DFT results

We ran vdW-DF2 on a La atom occupying a Sr lattice site (La<sub>Sr</sub>) (next to 5 Ga and 2 Ge) in Sr<sub>4</sub>Ga<sub>3</sub>Ge (Pmm2, #25) (1/16 substitution) and found that its substitution energy is -0.1 eV.
When the (100) surface of Ni2SnSb (Pbcm) (7.9 Å film) is calculated with mBEEF (remark: doubtful: it includes the strain energy of another functional's geometry), the surface energy γ is 1.3 J/m^2.
We ran r²SCAN on HfRhZn2 (Cmm2) and found that its cell volume per atom is 16 Å3/atom.
When a (001)-oriented Ir<sub>6</sub>CoGa<sub>5</sub> surface (Immm, #71) (12.7 Å thick film) is calculated with r²SCAN, the calculated band gap is 0.0 eV.
When a (110)-oriented ZrPd<sub>5</sub>In<sub>4</sub> surface (P4/mmm, #123) (4.7 Å thick film) is calculated with r²SCAN, the calculated band gap is 0.0 eV.
When Co<sub>6</sub>Pd (I4/mmm, #139) is calculated with PET-OMat-S (machine-learned potential), the compression modulus is 155 GPa.
When Sr2TiRuO6 (Fm-3m) is calculated with r²SCAN (remark: doubtful: two programs disagree under PBEsol), the net magnetization is 0.2 μB per atom.
When a (10-10)-oriented Pd<sub>2</sub>Au<sub>3</sub>CuSn<sub>6</sub> surface (P-3m1, #164) (10.9 Å thick film) is calculated with BEEF-vdW (remark: doubtful: it includes the strain energy of another functional's geometry), the surface energy γ is 0.7 J/m^2.
When tetragonal thallium monosulfide (I4/mcm, #140) is calculated with MACE-MPA-0 (machine-learned potential), the cell volume per atom is 28 Å3/atom. In the lab, it shows a volume of 25.76 Å³/atom (diffraction).
We ran PBEsol on Ti<sub>3</sub>Fe<sub>2</sub>Ga (P4/mmm, #123) and found that its elastic modulus C<sub>33</sub> is 197.2 GPa, its elastic modulus C<sub>44</sub> is 84.89 GPa, its Poisson's ratio from the Hill-averaged bulk and shear moduli is 0.316, its aggregate compressional wave velocity V<sub>P</sub> is 6.289 km/s, its aggregate shear-wave velocity V<sub>S</sub> is 3.263 km/s and its Θ<sub>D</sub> (elastic) is 458.6 K.
We ran r²SCAN on the (10-10) surface of RuIr3 (R-3m) (7.8 Å film) and found that its surface energy γ is 3.0 J/m^2.
When Fe<sub>8</sub>In (C2/m, #12) is calculated with HSE06, the net magnetization is 2.5 μB per atom.
When Al2SbP (P-4m2) is calculated with HSE06, the cell volume per atom is 25 Å3/atom.
When SrSn<sub>2</sub>Te<sub>3</sub> (Immm, #71) is calculated with MACE-MPA-0 (machine-learned potential), the cell volume per atom is 35 Å3/atom.
When the (100) surface of HfTaC2 (P4/nmm) (4.8 Å film) is calculated with LDA (remark: doubtful: it includes the strain energy of another functional's geometry), the surface energy γ is 4.1 J/m^2.
When a Bi atom occupying a Sb lattice site (Bi<sub>Sb</sub>) (3-fold site) in Sb<sub>2</sub>AsSe<sub>2</sub> (C2/m, #12) (1/12 substitution) is calculated with HSE06+D3(BJ) (remark: doubtful: it includes the strain energy of another functional's geometry), the substitution energy is -0.2 eV.